Within GGA-PBE, TlAuNAs (R3m) (at 3 GPa) is found to have a calculated band gap of 0.00 eV.
As measured, unstrained CuGaO2 (rhombohedral delafossite, R-3m) has a highest zone-centre phonon of 729 cm⁻¹ (Raman spectroscopy). 2H-CuGaO2 (biaxially strained by +2% in the (0001) plane, cell otherwise fixed) was studied in r²SCAN (remark: without LO-TO splitting), where its highest zone-center phonon frequency equals 740 cm⁻¹.
Within PBE+U, RbAgCrF6 (Imma) is found to have a formation energy of -2.55 eV per atom.
Experimentally, ZrSi (phase not stated) has a formation enthalpy of -35.4 kcal/mol (298 K). Within LDA, ZrSi (Cmmm) is found to have a formation energy of -0.65 eV per atom.
Within GGA-PBE, YCuCoP2 (I-4m2) is found to have a density of states within about 0.2 eV of the Fermi level of 0.343 states/eV per atom.
Within r²SCAN, SnSiO4 (Pnc2) is found to have a formation energy of -2.27 eV per atom.
SrYCoO4 (Cmcm) (ordered, space group Amm2, 78% unlike pairs) was studied in GGA-PBEsol, where its volume equals 11.7 Å³ per atom.
Cs2Mg3N2S (P6/mmm) was studied in LDA (remark: doubtful: the gap is so narrow that the bands may be inverted), where its mean electron effective mass equals 0.15 electron masses.
Sc3InAl2N6 (Cm) (+1.5% biaxial strain parallel to (001)) was studied in GGA-PBEsol (remark: doubtful), where its mean electron effective mass equals 0.50 electron masses.
PbSi7C4Ge4 (P3m1) was studied in rev-vdW-DF2, where its volume equals 15.8 Å³ per atom.
PbTi2SnO6 (P4/mmm) was studied in GGA-PBE, where its formation energy equals -2.25 eV per atom.
A free-standing 2D crystal of Pb2SSe (lattice fixed to that of Sn2SSe) was studied in rev-vdW-DF2 (remark: doubtful: the k-points may have missed a band edge, or a crossing of bands), where its ionization potential equals 4.36 eV.
Within rVV10, MoPtSe4 (P2/m) is found to have a density of 7.500 g/cm³, a mean distance to the nearest neighbour of 2.581 Å, a lattice constant a of 5.587 Å, a lattice constant b of 3.616 Å, a lattice constant c of 6.652 Å and a β of the conventional cell of 91.25 °.
Within GGA-PBEsol, In6AlP3Sb4 (Cm) (at 0.5 gigapascals) is found to have a lattice constant a of 7.553 Å, a lattice constant b of 4.361 Å, a lattice constant c of 25.15 Å, a density of 5.221 g/cm³ and a mean distance to the nearest neighbour of 2.619 Å.
Within rVV10, Zr2Ti3N5 (C2/m) (at 4.5 gigapascals) is found to have a density of states within about 0.2 eV of the Fermi level of 0.415 states/eV per atom.
AgCuCd (Imma) was studied in GGA-PBE, where its density of states within about 0.2 eV of the Fermi level equals 0.341 states/eV per atom.
Within GW (G₀W₀@PBE), BaSrO2 (R-3m) is found to have a calculated band gap of 4.02 eV.
Within GGA-PBE, Ni4AgCuSn2 (P4/mmm) (-1% biaxial strain parallel to (100)) is found to have a volume of 14.0 Å³ per atom.
Within LDA, NbSSe (P-3m1) is found to have a density of states within about 0.2 eV of the Fermi level of 0.893 states/eV per atom.
AgCuVO4 (Pnma) was studied in PBE+U, where its net magnetic moment equals 0.00 μB per atom.
As measured, PdSi (Pnma) has a formation enthalpy of -54 kJ/mol. Within MS2, PdSi (P213) (remark: doubtful: it includes the strain energy of another functional's geometry) is found to have a formation energy of -0.27 eV per atom.
Within r²SCAN, Ge5Si (P-3m1) (-2% biaxial strain parallel to (0001)) is found to have a volume of 21.5 Å³ per atom.
CaSO4 (F-43m) (uniaxial [111] strain of +2%, laterally clamped) was studied in HSE06, where its calculated smallest direct gap equals 6.495 eV.
In experiments on Si3N4 (P63/m), the formation enthalpy is -828 kJ/mol (powder, 298.15 K, fluorine combustion calorimetry). β-Si3N4 (P63/m) (initial symmetry P63/m) was studied in SCAN (remark: doubtful: it includes the strain energy of another functional's geometry), where its formation energy equals -1.34 eV per atom.
Within PET-OMat-S (machine-learned potential), wurtzite GaN (P63mc) (+2% uniaxial strain along [1-100]) is found to have an energy relative to the unstrained cell of 4.356 meV/atom and a uniaxial stress, positive in tension of 5.884 GPa.
Within PET-OMat-S (machine-learned potential), Nb2MoWFe8 (P3m1) is found to have a shear modulus (Hill average) of 87.19 GPa, a Young's modulus (Hill average) of 220.6 GPa, an elastic constant C11 of 278.7 GPa, an elastic constant C12 of 90.81 GPa, an elastic constant C13 of 96.93 GPa and an elastic constant C33 of 281.6 GPa.
SrPbPI (Pmm2) (lattice fixed to that of SrPbAsI) was studied in GLLB-SC, where its calculated band gap equals 0.95 eV.
Measurements on InP (F-43m) find a volume of 25.27 Å³/atom (diffraction). wurtzite InP (P63mc) was studied in GFN1-xTB (tight binding), where its volume equals 26.7 Å³ per atom.
Within GGA-PBE, GaAlPSb (P3m1) is found to have a calculated band gap of 0.16 eV.
MgAl (R-3m) ([1-100] axis strained uniaxially by -3%) was studied in r²SCAN, where its density of states within about 0.2 eV of the Fermi level equals 0.403 states/eV per atom, its mean Fermi velocity equals 11.94 10⁵ m/s, its energy relative to the unstrained cell equals 4.405 meV/atom and its uniaxial stress, positive in tension equals -2.662 GPa.
VS2 (P-3m1) was studied in LDA (VWN), where its calculated band gap equals 0.00 eV.
Within SevenNet-0 (machine-learned potential), ZrNbO4 (P-4m2) is found to have a lowest optical phonon at the zone centre (negative if imaginary) of 100.6 cm⁻¹.